Simulation summary

In experiments on Br3 V1 (R-3), the formation enthalpy is -433.5 kJ/mol (298 K). At the r²SCAN+rVV10 level, Br3 V1 (P6₃/mcm) shows a formation energy of -1.13 eV per atom. According to DFT (PBE), Bi1 N2 U2 (I4/mmm) has a formation energy of -1.10 eV per atom. In experiments on I1 S1 Sb1 (phase not stated), the formation enthalpy is -25.4 kcal/mol (vapour pressure measurement). According to r²SCAN+D4, I1 S1 Sb1 (Pmmn) has a formation energy of -0.29 eV per atom. According to r²SCAN+U, Mn1 O3 Rh1 (R3) has a formation energy of -1.48 eV per atom. According to DFT (PBE), RuP4 (C2/c) has a formation energy of -0.46 eV per atom. In the lab, Ca1 Mn1 O3 (Pnma) shows a formation enthalpy of -2.566 eV/atom (powder). At the r²SCAN+U level, Ca1 Mn1 O3 (R3̄c) shows a formation energy of -2.53 eV per atom. At the r2SCAN meta-GGA level, B4 S4 Si1 (I4̄) shows a formation energy of -0.31 eV per atom. According to r²SCAN+U, Co2 Ga2 O5 (C2/m) has a formation energy of -1.76 eV per atom. According to DFT (PBE), Mg1 Tm1 Zn1 (P6̄2m) has a formation energy of -0.26 eV per atom. At the DFT (PBE) level, Hf1 Pt1 Si1 (Pnma) shows a formation energy of -1.09 eV per atom. According to r2SCAN meta-GGA, Cu1 N2 U1 (R3̄m) has a formation energy of -1.03 eV per atom. According to r²SCAN+rVV10, 2H-LiNbSe₂ (P6₃/mmc) has a formation energy of -1.25 eV per atom. According to r²SCANh, Cu1 Li5 Se3 (I4̄m2) has a formation energy of -1.24 eV per atom. At the r2SCAN meta-GGA level, B1 Li1 O8 S2 (Pc) shows a formation energy of -1.77 eV per atom. At the r2SCAN meta-GGA level, Cs2 Hg3 In1 (R3̄m) shows a formation energy of -0.22 eV per atom. At the DFT (PBE) level, Cl7 Cs3 Mg2 (I4/mmm) shows a formation energy of -1.99 eV per atom. According to DFT (PBE), Pd8 Pt1 Se1 (Cmmm) has a formation energy of -0.07 eV per atom. At the r²SCAN+rVV10 level, F6 Fe1 Ru1 (P321) shows a formation energy of -2.20 eV per atom. According to r2SCAN meta-GGA, Ba3SrNb2O9 (P63/m) has a formation energy of -3.19 eV per atom. At the r2SCAN meta-GGA level, As1 Hf1 Lu1 Se1 (R3m) shows a formation energy of -1.40 eV per atom. At the r²SCAN+rVV10 level, SrCu2Sb2 (P4/nmm) shows a formation energy of -0.51 eV per atom. According to r2SCAN meta-GGA, As3 K1 Ni5 (Cmcm) has a formation energy of -0.36 eV per atom. According to r²SCAN0, Ca1 F9 Na1 Y2 (P6₃) has a formation energy of -4.32 eV per atom. When ZrH2 (I4/mmm) is measured, the formation enthalpy is -167.4 kJ/mol. At the DFT (PBE) level, delta-ZrH₂ shows a formation energy of -0.56 eV per atom.